Computed values

DFT-r2SCAN predicts that SbAlB$_2$P$_4$ (Pm) has a volume of 16.7 Å^3/atom. vdW-DF-cx predicts that SrAg$_2$GaSn (I4mm) has a volume of 23.3 Å^3/atom. DFT-PBEsol predicts that WTi$_5$N$_3$ (P3m1) has a volume of 12.1 Å^3/atom. MACE-MPA-0 (machine-learned potential) gives Ca2IrH5 (I4mm) a volume of 11.8 Å^3/atom. PET-MAD-S 1.6 (machine-learned potential) gives InGa$_3$As$_3$Sb (P3m1) a volume of 25.8 Å^3/atom. PET-OMat-S (machine-learned potential) predicts that PtS (P4$_2$/mmc) (at 6 gigapascals) has a volume of 18.1 Å^3/atom. When PtS (P42/mmc) at ambient pressure is measured, the volume is 18.36 Å³/atom (diffraction). vdW-DF-cx gives Cs$_2$KRbCa$_4$Sb$_4$ (I4mm) (uniaxial [100] strain of -0.5%) a volume of 40.8 Å^3/atom. LAK predicts that BaZnBiH (P3m1) has a volume of 26.4 Å^3/atom. DFT-HSE06 predicts that Mo2Ag2Cu (I4mm) has a volume of 15.2 Å^3/atom. DFT-r2SCAN gives WInO4 (Cmmm) (+1% biaxial strain in the (001) plane) a volume of 12.2 Å^3/atom. DFT-HSE06 gives AlGaV$_2$O$_8$ (C2/m) a volume of 11.1 Å^3/atom. r2SCAN+D4 predicts that AlPS$_4$ (I$\bar{4}$) (ε$_{biax}$ = -1% in the (001) plane) has a volume of 21.9 Å^3/atom. In experiments on unstrained AlPS4 (P222), the volume is 23.99 Å³/atom (diffraction). DFT-PBEsol predicts that Bi4Sr4Rb3K (I4mm) has a volume of 45.9 Å^3/atom. r2SCAN+SOC predicts that ZrRhPtPd (Pmmm) has a volume of 15.8 Å^3/atom. DFT-r2SCAN predicts that Ta2O5 (C2/m) (at 6 GPa) has a volume of 13.0 Å^3/atom. In the lab, Ta2O5 (Pmmm) at ambient pressure shows a volume of 12.73 Å³/atom (diffraction). PET-OMAD-S (machine-learned potential) predicts that TiNb3 (Fm-3m) has a volume of 17.2 Å^3/atom. DFT-PBEsol predicts that Ni$_2$Ga$_2$Ge (P$\bar{3}$m1) has a volume of 13.6 Å^3/atom. rev-vdW-DF2 predicts that TeSeO$_6$ (R$\bar{3}$) (uniaxial [0001] strain of +1.2%) has a volume of 11.2 Å^3/atom. BEEF-vdW gives NbS$_2$ (R$\bar{3}$m) (at 1 gigapascals) a volume of 20.3 Å^3/atom. DFT-PBEsol gives LaTi$_2$MgC (P4/mmm) a volume of 19.1 Å^3/atom. DFT-HSE06 gives Zn$_4$Au$_4$Y$_2$CaSr (C2/m, No. 12) a volume of 22.7 Å^3/atom. SCAN+rVV10 gives Zr$_3$TaC$_2$N$_2$ (R$\bar{3}$m) (ε$_{biax}$ = +3% in the (0001) plane) a volume of 12.4 Å^3/atom. MACE-MPA-0 (machine-learned potential) gives GaAl$_3$P$_2$Bi$_2$ (R3m) (ε$_{biax}$ = -0.75% in the (0001) plane) a volume of 26.1 Å^3/atom. DFT-r2SCAN predicts that MoRu$_7$ (P$\bar{6}$m2) has a volume of 13.8 Å^3/atom.